Simulation summary

We ran revPBE on samarium phosphate (SmPO4) (P2_1/c) and found that its a-axis lattice constant is 6.434 Å, its length of lattice vector b is 7.025 Å, its c is 8.184 Å and its β angle is 125.37 deg. In experiments on it, b = 6.89 Å (powder X-ray diffraction, on the paper's own axes).